Simulation summary

At the DFT-HSE06 level, hexagonal manganese disilicide (MnSi2) (P6222) shows an atomic volume of 11.4 Å^3/atom. At the DFT-PBEsol level, RuPtGa2 (Fm-3m) shows a calculated Eg of 0.00 eV. According to DFT-HSE06, VSe (P-6m2) has a near-Fermi-level density of states (DOS, window half-width ≈ 0.2 eV) of 0.607 states/eV per atom and an average Fermi velocity of 4.128 10⁵ m/s. At the SCAN level, tetragonal niobium digermanide (NbGe2) (I4/mmm) shows a near-Fermi-level density of states (DOS, window half-width ≈ 0.2 eV) of 0.297 states/eV per atom and an average Fermi velocity of 7.314 10⁵ m/s. According to TPSS, ZrAuGe2 (P4/mmm) has an average Fermi velocity of 6.186 10⁵ m/s. At the DFT-PBEsol level, tetragonal CdAg2GeS4 (I-42m) (uniaxially strained by -2% along [100]) (remark: without LO-TO splitting) shows a top zone-centre optical mode of 367 cm-1. According to revTPSS, tetragonal RuYSi (P4/nmm) (in the YFeSi lattice) has a near-Fermi-level density of states (DOS, window half-width ≈ 0.2 eV) of 0.727 states/eV per atom. At the AM05 level, BiNbO4 (P2/c) shows a calculated Eg of 2.21 eV. In the lab, BiNbO4 (Pnna) shows a band gap of 3.08 eV (powder, diffuse reflectance). According to DFT (LDA), monoclinic ordered Ge0.875Si0.125 (Cm) (shear strain of +4.5% between the [100] and [010] directions) has an elastic strain energy of 6.058 meV atom⁻¹ and a tangential stress of 1.898 GPa. At the DFT (LDA) level, Ba2GeO4 (I4/mmm) shows a calculated Eg of 2.44 eV. At the PET-OMat-S (machine-learned potential) level, trigonal CdMgSSe (P3m1) (external pressure of 8 GPa) shows a lowest q = 0 optical phonon frequency ν_opt (minus sign if imaginary) of 35.93 cm-1. According to DD-RSH-CAM, tetragonal Li2KRbSe2 (P4mm) ((110) in-plane biaxial strain of +3%, no out-of-plane cell relaxation) has a calculated direct band gap of 4.141 eV. At the DFT-r2SCAN level, monoclinic Ag2La2Sr2SeS5 (Cm) shows an average distance between Se and its 2 nearest neighbours of 2.999 Å and an average distance between S and its 2 nearest neighbours of 2.755 Å. According to r²SCAN+D3(BJ), monoclinic Bi3SbS4F4 (Pm) has a calculated Eg of 1.96 eV. At the r²SCAN+D3(BJ) level, tetragonal GaInNa2Se4 (I-4) shows a calculated direct band gap of 2.156 eV. According to MACE-MPA-0+D3(BJ) (machine-learned potential), orthorhombic Hf2N2Te (Immm) has an atomic volume of 18.3 Å^3/atom. At the DFT-r2SCAN level, B7As2Sb5 (R3m) (remark: without LO-TO splitting) shows a top zone-centre optical mode of 665 cm-1. At the PBEsol+D3 level, Ba2SeTe (R3m) shows an atomic volume of 37.7 Å^3/atom. According to SCAN, monoclinic CaBaLi2SbAs (C2/m) (remark: doubtful: it includes the strain energy of another functional's geometry) has an E_form of -1.11 eV atom⁻¹. According to TASK, monoclinic GaIn2AsP2 (Cm) has a near-Fermi-level density of states (DOS, window half-width ≈ 0.2 eV) of 0.179 states/eV per atom. According to MACE-MPA-0 (machine-learned potential), monoclinic InCuMgTeS2 (Cm) has a vt (polycrystal) of 2.042 km s⁻¹ and a Debye characteristic temperature from elastic data of 232.4 K. At the SCAN+rVV10 level, tetragonal RuNb3 (P4/mmm) shows an E_form of -0.28 eV atom⁻¹. According to DFT-HSE06, orthorhombic ordered CaSe0.25Te0.75 (Cmmm) has a calculated Eg of 2.33 eV. At the DFT-r2SCAN level, tetragonal SnZn6Nb (P4/mmm) (in the NbPd6Sn lattice) shows a calculated Eg of 0.00 eV.